{"compound": "4H-SiC with aluminum and tin doping concentrations of 10^19.6 and 10^17.2 cm^-3, respectively, grown at 1950 °C, an anion share of 0.5 and a hydrogen pressure of 10^−1 bar", "method": "VASP (PBEsol with hybrid band edges)", "remark": "hydrogen from H2 or its compound with the anion, whichever gives it the lower chemical potential", "log₁₀ of the hole density in cm⁻³": 17.04, "thermal ionisation energy of the acceptor [eV]": 0.354, "solute supersaturation Δμ [eV]": 0.253}
{"compound": "SnAg2Cs2S4", "space_group": "Pccm", "method": "r²SCAN", "volumetric mass density [g cm⁻³]": 4.71, "E_coh per atom [eV/atom]": 3.24, "expt.": "SnAg2Cs2S4 (orthorhombic): density 4.796 g/cm³ (calculated from X-ray cell)"}
{"compound": "PbSn2O6", "space_group": "P-31m", "method": "r2SCAN+rVV10", "E_f [eV/atom]": -1.6}
{"compound": "ZnIr2Ni", "space_group": "I-4m2", "method": "r²SCAN", "E_f [eV/atom]": -0.1}
{"compound": "TcReZr2", "space_group": "Fm-3m", "method": "r2SCAN+rVV10", "volumetric mass density [g cm⁻³]": 11.02, "energy above the lowest-energy combination of other phases [meV atom⁻¹]": 59, "E_coh per atom [eV/atom]": 6.96, "Fermi-level density of states [per eV per atom]": 0.73}
{"compound": "PdNi2Sb3Te", "space_group": "P3m1", "method": "r²SCAN", "volumetric mass density [g cm⁻³]": 8.34, "energy above the lowest-energy combination of other phases [meV atom⁻¹]": 47, "E_coh per atom [eV/atom]": 3.59, "Fermi-level density of states [per eV per atom]": 0.49}
{"compound": "La2GeCl2", "space_group": "R-3m", "method": "r2SCAN+rVV10", "volumetric mass density [g cm⁻³]": 4.57, "energy above the lowest-energy combination of other phases [meV atom⁻¹]": 18, "E_coh per atom [eV/atom]": 5.03}
{"compound": "IrBa2", "space_group": "Fm-3m", "method": "PBE", "volumetric mass density [g cm⁻³]": 7.36, "E_coh per atom [eV/atom]": 3.83, "Fermi-level density of states [per eV per atom]": 0.84}
{"compound": "LiSb2AsO8", "space_group": "Cmmm", "method": "HSE06", "calculated direct band gap [eV]": 2.56}
{"compound": "Cs2S3", "space_group": "Cmc21", "method": "r2SCAN+rVV10", "net magnetic moment μ [μ_B/atom]": 0.0}
{"compound": "SnSi37", "space_group": "R3", "method": "r²SCAN", "atomic volume [Å³ per atom]": 20}
{"compound": "VO(BO3)", "space_group": "P3", "system": "neutral O vacancy, O-rich", "method": "r²SCAN", "ΔEf [eV]": 1.9}
{"compound": "−1.5% strained Rh/Ru(0001)", "method": "RPBE", "d-band center εd [eV]": -1.93, "lowest exchange energy Eex with the second layer [eV]": 0.38, "offset of OH above the linear scaling relation [eV]": -0.04}
{"compound": "TlPd", "space_group": "Pm-3m", "method": "r2SCAN+rVV10", "calculated bandgap energy [eV]": 0.0}
{"compound": "tungsten hemiboride (W2B)", "space_group": "I4/mcm", "system": "(001) surface", "method": "PBE", "surface energy [J m-2]": 3.0}
{"compound": "Ga3CuPr", "space_group": "I4mm", "method": "r²SCAN", "atomic volume [Å³ per atom]": 19, "expt.": "volume 18.58 Å³/atom (293 K, diffraction)"}